compound	space group	method	result	experiment
ScIrGe	Pnma, #62	DFT (PBEsol)	minimum eigenvalue of the electron-phonon resistivity tensor ρe-ph at 300 K 65.26 μΩ cm; maximum-to-minimum directional resistivity ratio 2.08; phonon-limited electrical resistivity at 77 K from the Ziman formula 14.02 μΩ cm; temperature coefficient of the phonon-limited resistivity at 300 K 0.363 % per K; τ_Drude(300 K) 15.7 fs; PBEsol plasma energy 1.90 eV	-
LaAuBi2	P4/nmm	DFT (r2SCAN)	calculated density 11.09 g/cm³; density of states at the Fermi level 0.33 per eV per atom	-
Pt2PbBi	P-6m2, #187	isotropic Eliashberg theory in r2SCAN	isotropic Eliashberg Tc (r2SCAN) 0.6 K	-
HfBeB	Pmmm, #47	PET-MAD, harmonic (on a structure that the potential relaxed and DFT didn't)	lowest Γ-point optical phonon frequency from a machine-learned potential (negative if imaginary) 133 1/cm; ML-potential frequency of the top Gamma-point phonon excluding the LO shift 705 1/cm; lowest phonon frequency at cell-doubling wavevectors from a machine-learning potential (negative if imaginary) 90 1/cm; wavenumber of the largest imaginary mode from a machine-learned force field (written as negative, 0 if absent) 0 1/cm; phonon ω_max (MLIP) 713 1/cm; MLIP-predicted mean phonon wavenumber 387 1/cm	-
SrSbF5	Pbcm, #57	r2SCAN+rVV10 with independent particles and HSE06's gap	ion-clamped dielectric constant within the independent-particle approximation (IPA) 2.62; reciprocal dispersive power 46.8; polarization anisotropy of the absorption onset 0.13 eV; α(589 nm) 0.00 per μm	-
Li4Sr3Ge2N6	C2/m, #12	DFT (r2SCAN)	atomic volume 12.9 Å³/atom	volume 12.94 Å³/atom (diffraction)
LiInTe2	R-3m	r2SCAN+rVV10	computed VBM–CBM gap 0.00 eV	LiInTe2 (chalcopyrite, I-42d): band gap 1.46 eV
LiGe2	Cmcm, #63	DFT (r2SCAN)	net spin moment 0.00 μ_B/atom	-